Computed values

formula & symmetry & system & method & remark & result & experimental value \\
\hline
Mg13Ti3O14 & Pm-3m & neutral Ti vacancy, Ti-rich & r²SCAN & - & E$_f$ 1.12 eV & - \\
Th$_3$Sc$_8$Cs$_3$Se$_{16}$ & R-3m & - & r²SCAN & - & shear elastic modulus 27 GPa; Young modulus 68 GPa & - \\
As$_4$SeS$_2$ & Pnma & - & r2SCAN+rVV10 & - & average volume per atom 26.9 Å³/atom & - \\
InLi$_6$N$_3$ & C2/m & - & HSE & - & calculated band gap 2.61 eV & - \\
Ru$_3$Pt$_2$ZnO$_{12}$ & Cmmm & - & r²SCAN & - & ΔE$_f$ -1.00 eV per atom & - \\
In$_2$Ca$_3$Te$_4$ & P-3m1 & - & r²SCAN & - & shear elastic modulus 23 GPa; Young modulus 56 GPa & - \\
Mg15BeSnSi15As24P8 & P1 & - & r2SCANh & - & ΔE$_f$ -0.44 eV per atom & - \\
TaW3 & Cmcm & - & r²SCAN & - & compression modulus 291 GPa & - \\
SrLi$_2$Br$_4$ (101) surface & P-1 & - & r²SCAN & - & E$_{surf}$ 0.18 J m-2 & - \\
MoTaO$_5$ (010) surface & C2/c & - & r2SCAN+U & - & E$_{surf}$ 0.72 J m-2 & - \\
Re9Al8Si10 & I4mm & temperature: 1600 & PET-MAD, by classical dynamics & - & mean CLTE, 300 K to 1600 K (MD, universal potential) 8.7 ppm/K & - \\
AlCd$_2$Pt$_5$Si$_7$ & R3m & - & r²SCAN & - & shear elastic modulus 30 GPa; Young modulus 83 GPa & - \\
Ni6IrZn3Ga2 & P1 & (02-1) surface, no spin & r²SCAN & - & E$_{surf}$ 1.71 J m-2 & - \\
MgGeO$_3$ ilmenite & - & hydrogen interstitial & derived from the study of a defect (r2SCAN, against HSE06's band edges), and from the study of self-trapping (r2SCAN, with the carrier's self-interaction removed) & - & energy to replace an electron hole with H⁺ -1.21 eV & - \\
SiC & P6$_3$ & - & HSE & - & average volume per atom 10.7 Å³/atom & SiC (R3m): volume = 10.33 Å³/atom (diffraction) \\
RuBi$_3$Ag$_{20}$F$_{32}$ & I-4 & - & HSEsol & the magnetic order is undecided & maximum atomic magnetic moment μ$_{max}$ 3.45 Bohr magnetons; μ$_{0M}$ 0.08 T & - \\
Ba$_5$Nb$_2$O$_{11}$ & C2/c & - & HSE & - & calculated band gap 4.23 eV & - \\
W$_8$HgSr$_{15}$O$_{40}$ & P1 & - & r²SCAN & - & calculated band gap 3.23 eV & - \\
Ga$_2$Fe$_3$Mn & C2/c & - & r²SCAN & - & maximum atomic magnetic moment μ$_{max}$ 3.12 Bohr magnetons; μ$_{0M}$ 1.54 T; unsigned degree of spin polarisation at E$_F$ 11 %; energy by which FM order is favored over the best competing order 74 meV per magnetic atom & - \\
Re$_3$WC$_2$ (10-11) surface & P-6m2 & - & r²SCAN & - & E$_{surf}$ 3.76 J m-2 & - \\
Na2SiO3 & Cmc21 & - & GGA-PBEsol & - & ΔE$_f$ -2.39 eV per atom & formation enthalpy = -363 kcal/mol (298 K) \\
Sc$_4$LaAs$_5$ & I4/m & - & r²SCAN & - & calculated band gap 0.00 eV & - \\
Al$_4$Au$_8$Ca & I4/mmm & - & r²SCAN & - & average volume per atom 17.7 Å³/atom & - \\
Rh$_4$GeB (102) surface & Pnma & - & r²SCAN & - & E$_{surf}$ 1.80 J m-2 & - \\